DFT results

When strontium gallium tantalate (Sr2GaTaO6) (space group I4/m, tetragonal) is calculated with HSE06, the calculated band-gap energy is 5.7 eV. We ran r²SCAN+rVV10 on In2Se2S (space group I41md, tetragonal) and found that its net magnetic moment μ is 0.0 μB per atom. When CuNbGe (space group Pnma, orthorhombic) is calculated with r²SCAN, for the best-conducting or the mean polarisation (remark: above a zero of ε1 at 0.16 eV that is too damped to count), the lowest plasmon excitation energy (polarization-averaged or polarized along the best-conducting direction) is 19.55 eV. When ordered Ta2.5Nb2.5Mo (space group C2/m, monoclinic) is calculated with Meep, on r²SCAN, the dense-line contrast of the mask is 90.8 % and the two-pitch best-focus delta of the mask is 13.2 nm. We ran r²SCAN+U on Na4Fe(P3O9)2·4H2O (space group P-1, triclinic) (remark: the magnetic order is undecided) and found that its maximum on-site magnetic moment is 3.49 μB, its volume magnetization μ_0M is 0.10 T and its energy change from FM to the most stable non-FM ordering is 0.0 meV per magnetic atom. We ran strained cells' levels (r²SCAN, without spin-orbit coupling) on GaCd2AgTe4 (space group I-42m, tetragonal) and found that its hole deformation potential is 2.5 eV. When Pd2Ac5O12 (space group C2/m, monoclinic) is calculated with r²SCAN, the heat of formation is -2.6 eV atom⁻¹. When NbSnO4 (space group Cm, monoclinic) is calculated with r²SCAN, the bulk modulus B is 157 GPa. When AlCa3Sb3 (space group Pnma, orthorhombic) is calculated with r²SCAN, the calculated band-gap energy is 0.6 eV. Experimentally, AlCa3Sb3 (Pnma) has a band gap of 0.65 eV. We ran r²SCAN on a (100)-oriented Au4PdMg surface (space group C2/m, monoclinic) and found that its γ_surf is 1.0 J m-2. When vanadium antimonate (VSbO4) (space group Pbcn, orthorhombic) is calculated with HSE06, the calculated band-gap energy is 3.1 eV. We ran r²SCAN on CaLa3Ir8 (space group R3m) and found that its phonon-limited resistivity at 300 K along the most conductive direction (r2SCAN) is 129.54 μΩ-cm, its resistivity anisotropy ρ_max/ρ_min (r2SCAN) is 1.25, its ρ_ph(77 K) from Ziman's formula with r2SCAN is 29.72 μΩ-cm, its r2SCAN relative temperature coefficient of the electron-phonon resistivity, d(ln ρ)/dT, at 300 K is 0.343 % per K, its Drude relaxation time at 300 K (r2SCAN) is 5.1 fs and its r2SCAN plasma frequency is 2.63 eV. We ran phonons alone in r²SCAN, at 300 K on GaCuLaGe (space group Cmcm, orthorhombic) and found that its electron mean free path at 300 K is 6.5 nm and its ρ_ph(300 K) is 29.40 μΩ-cm. We ran isotropic Eliashberg theory in r²SCAN on Sc4GeTe3 (space group P2/c, monoclinic) and found that its superconducting critical temperature T_c (isotropic Migdal–Eliashberg, r2SCAN) is 0.0 K. When KSrCu2Te4 (space group I4mm) is calculated with r²SCAN+rVV10, the ρ is 5.76 g/cm³, the ΔE vs. competing phases is 35 meV atom⁻¹, the E_coh per atom is 3.43 eV atom⁻¹ and the density of states at the Fermi level is 0.24 per eV per atom. We ran r²SCAN+rVV10 on SnCdCu2Te3Se (space group Cm, monoclinic) and found that its κ_ph,a (300 K, r2SCAN BTE) is 4.54 W m⁻¹ K⁻¹, its phonon thermal conductivity along b at 300 K from r²SCAN Boltzmann transport calculations is 4.42 W m⁻¹ K⁻¹, its κ_ph ∥ c (300 K, BTE, r2SCAN) is 3.96 W m⁻¹ K⁻¹, its phonon mean free path at 50% cumulative lattice thermal conductivity at 300 K (BTE, r2SCAN) is 100.9 nm, its isotopically pure average lattice thermal conductivity at 300 K (r2SCAN, BTE) is 4.26 W m⁻¹ K⁻¹ and its 4-phonon to total scattering rate ratio τ_4ph⁻¹/τ_tot⁻¹ for heat-carrying modes at 300 K (r2SCAN with dispersion correction) is 15.9 %. We ran r²SCAN on NaTl-type LiCd (space group Fd-3m) and found that its heat of formation is -0.3 eV atom⁻¹. We ran r²SCAN+rVV10 on PtBiSbO6 (space group P-31c, trigonal) and found that its ρ is 8.68 g/cm³, its ΔE vs. competing phases is 22 meV atom⁻¹ and its E_coh per atom is 4.44 eV atom⁻¹. When Sn2Ni2Mg (space group Pmmn, orthorhombic) is calculated with r²SCAN, the calculated band-gap energy is 0.0 eV. When In2Ge2O7 (space group C2/m) (temperature: 300, grain: 20) is calculated with Boltzmann equation in r²SCAN, the mean relative spectral width of the phonon modes at 300 K from Boltzmann transport theory at the r²SCAN level is 12.09 %. When ordered Ba0.5Ca0.5Ga2O4 (space group Imm2, orthorhombic) is calculated with r²SCAN, the volume is 14 Å3/atom. Experiment gives it a volume of 14.01 Å³/atom (293 K, diffraction). We ran r²SCAN on a (001)-oriented AcCN2Cl surface (space group P21/m, monoclinic) and found that its γ_surf is 0.5 J m-2. We ran HSE06 on SnZr3O8 (space group I-42m, tetragonal) and found that its calculated minimum direct band gap is 5.70 eV, its ρ is 6.38 g/cm³ and its ΔE vs. competing phases is 60 meV atom⁻¹. When ScNdGe (space group I4/mmm, tetragonal) is calculated with r²SCAN, the heat of formation is -0.8 eV atom⁻¹.